Simulation summary

With DFT (PBEsol), we obtain for Ni3Pd3Sn2 in P21/m a near-Fermi-level density of states (DOS, window half-width ≈ 0.4 eV) of 0.687 states/eV per atom. Calculations on tricobalt nitride (Co₃N) in P6₃22 (biaxial ε∥ = -1%, (112̄0) plane) with DFT (PBEsol) yield a near-Fermi-level density of states (DOS, window half-width ≈ 0.2 eV) of 1.201 states/eV per atom, a spin polarization P close to the Fermi level of -41.07 %, a largest single-site spin moment (m_max) of 0.825 Bohr magnetons, a strain energy of 2.237 meV atom⁻¹ and an avg. in-plane stress (+ = tension) of -3.989 GPa. Experiment gives GeTe (Fm-3m) at ambient pressure a volume of 26.81 Å³/atom (diffraction). Calculations on cubic germanium telluride in Fm3̄m (2 GPa) with PET-OMat-S (machine-learned potential) yield a volume per atom of 26 Å3/atom. With PBEsol+SOC, we obtain for LaCrC₂ in Amm2 (4 GPa) a largest single-site spin moment (m_max) of 1.358 Bohr magnetons and a maximum absolute local orbital moment of 0.008 Bohr magnetons.